Simulation summary

When cubic Li6NBr3 (space group Fm-3m, #225) is calculated with SevenNet-0 (machine-learned potential), the volume per atom is 18.7 A^3/atom. Experiment gives it a volume of 17.59 Å³/atom (diffraction).
When TiSO5 (space group Pnma) (+1% uniaxial strain along [010]) is calculated with GGA-PBEsol, the volume per atom is 13.8 A^3/atom. When unstrained TiSO5 (Pnma) is measured, the volume is 12.95 Å³/atom (298 K, diffraction).
We ran GGA-PBEsol on tetragonal InLiCs2Cl6 (space group P4/mmm, #123) and found that its volume per atom is 28.0 A^3/atom. As measured, InLiCs2Cl6 (R-3m) has a volume of 28.02 Å³/atom (diffraction).
When tetragonal GeSnSTe (space group P4/mmm, #123) is calculated with PET-MAD-S 1.6 (machine-learned potential), the volume per atom is 26.5 A^3/atom.
We ran AM05 on alpha-cristobalite SiO2 (space group P41212) and found that its volume per atom is 13.4 A^3/atom. Measurements on it find a volume of 14.40 Å³/atom (338 K, diffraction).
When tetragonal MnZnSb2 (space group P4/nmm, #129) is calculated with GGA-PBEsol (remark: not the ground state), the volume per atom is 20.5 A^3/atom.
We ran GGA-PBE on orthorhombic Pb2FeTaO6 (lead iron tantalate) (space group Pmm2, #25) (+1% biaxial strain in the (010) plane) (remark: not the ground state) and found that its volume per atom is 13.5 A^3/atom.
When gamma-MoC (space group P-6m2) (+1% uniaxial strain along [0001]) is calculated with MACE-MPA-0 (machine-learned potential), the volume per atom is 10.3 A^3/atom.
When L12 Ir3Ta is calculated with LDA, the volume per atom is 14.3 A^3/atom. Experimentally, it has a volume of 14.70 Å³/atom (diffraction).
When tetragonal HfO2 (hafnium dioxide) (space group P42/nmc, #137) (-1.5% biaxial strain in the (001) plane) is calculated with GGA-PBE, the volume per atom is 11.1 A^3/atom. Experiment gives unstrained HfO2 (P21/c) a volume of 11.53 Å³/atom (diffraction).
When hexagonal Rh (metallic rhodium) (space group P63/mmc, #194) is calculated with GFN1-xTB (tight binding), the volume per atom is 14.3 A^3/atom. Experiment gives Rh (Fm-3m) a volume of 13.75 Å³/atom (diffraction).
When SiSn (space group Fm-3m) (-1.5% biaxial strain in the (001) plane) is calculated with GGA-PBE, the volume per atom is 22.0 A^3/atom.
We ran PBE+D3(BJ) on trigonal WTaS2Se2 (space group P3m1, #156) and found that its volume per atom is 19.3 A^3/atom.
We ran LDA on ZrSSe (space group P3m1) and found that its volume per atom is 22.4 A^3/atom.
We ran MACE-MPA-0 (machine-learned potential) on monoclinic Nb2ZrHfO8 (space group Cm, #8) and found that its volume per atom is 13.9 A^3/atom.
We ran GGA-PBE on delafossite-type copper tantalum nitride (-3% uniaxial strain along [1-100]) and found that its volume per atom is 12.4 A^3/atom. As measured, unstrained CuTaN2 (R-3m) has a volume of 12.38 Å³/atom (293 K, diffraction).